First-principles data

Crystal; Space group; Functional; Result; expt.
BaNiScS₃; Cmcm; DFT-HSE06; size of the largest magnetic moment inside any nickel atomic sphere 0.91 μ_B; -
Nb4H3Se2S6; P-6m2; DFT-HSE06; size of the largest magnetic moment inside any niobium atomic sphere 0.50 μ_B; -
Ta2WSe2S4; P3m1; DFT-HSE06; size of the largest magnetic moment inside any tantalum atomic sphere 0.37 μ_B; -
Sr₂NiH₅; I4mm; DFT-HSE06; size of the largest magnetic moment inside any nickel atomic sphere 0.81 μ_B; -
RbMoO(PO4)Cl; P4/nmm; DFT-HSE06; size of the largest magnetic moment inside any molybdenum atomic sphere 0.41 μ_B; ordered moment 0.53 μB (for Mo, 1.5 K, neutron powder diffraction)
Ni₂Te₃O₈; C2/c; DFT-HSE06; size of the largest magnetic moment inside any nickel atomic sphere 1.71 μ_B; -
K₂Mo(BO₃)₂; P1̄; DFT-HSE06; size of the largest magnetic moment inside any molybdenum atomic sphere 1.11 μ_B; -
LaCeF₆; Amm2; DFT-HSE06; size of the largest magnetic moment inside any cerium atomic sphere 0.95 μ_B; -
Ni2RhI6; C2/m; DFT-HSE06; "size of the largest magnetic moment inside any nickel atomic sphere 1.55 μ_B; size of the largest magnetic moment inside any rhodium atomic sphere 0.68 μ_B; size of the largest magnetic moment inside any iodine atomic sphere 0.14 μ_B"; -
Hg₂In₃TiCl₆; C2/m; DFT-HSE06; size of the largest magnetic moment inside any titanium atomic sphere 0.84 μ_B; -
Sr₃Ti₂TaO₉; P3̄m1; DFT-HSE06; size of the largest magnetic moment inside any titanium atomic sphere 0.26 μ_B; -
Ca2MgSbO6; P21/c; DFT-HSE06; size of the largest magnetic moment inside any oxygen atomic sphere 0.23 μ_B; -
Ni(NH₃)₂C₂O₄; C2/c; DFT-HSE06; size of the largest magnetic moment inside any nickel atomic sphere 1.71 μ_B; -
TlMoCl₆; R3̄m; DFT-HSE06; size of the largest magnetic moment inside any molybdenum atomic sphere 0.69 μ_B; -
vanadium(III) orthophosphate; Cc; DFT-HSE06; size of the largest magnetic moment inside any vanadium atomic sphere 1.59 μ_B; VPO4 (Cmcm): ordered moment 0.8 μB (for V, 2 K, neutron powder diffraction)
Cs₂PbNiBr₆; Fm3̄m; DFT-HSE06; size of the largest magnetic moment inside any nickel atomic sphere 1.63 μ_B; -